DFT results

Compound, Symmetry, Theory, Result, measured
Cu₂MgSiS₄, "Pmn2₁, no. 31", optB86b-vdW, lattice constant a 7.560 Å; lattice constant b 6.412 Å; lattice constant c 6.188 Å, "a = 7.563, b = 6.448, c = 6.179 Å (single crystal, single-crystal X-ray diffraction, on the paper's own axes)"
cerussite (PbCO₃), "Pnma, no. 62", PBE, lattice constant a 6.307 Å; lattice constant b 5.234 Å; lattice constant c 8.563 Å, "a = 5.182, b = 8.495, c = 6.144 Å (aragonite type, single crystal, 300 K, Pmcn setting, single-crystal XRD, on the paper's own axes)"
zinc-blende BeS, "F-43m, no. 216", HSE06, lattice constant a 4.855 Å, "a = 4.865 Å (sphalerite, 298 K)"
YAu₃, "Pmmn, no. 59", BLYP, lattice constant a 5.144 Å; lattice constant b 6.572 Å; lattice constant c 5.169 Å, -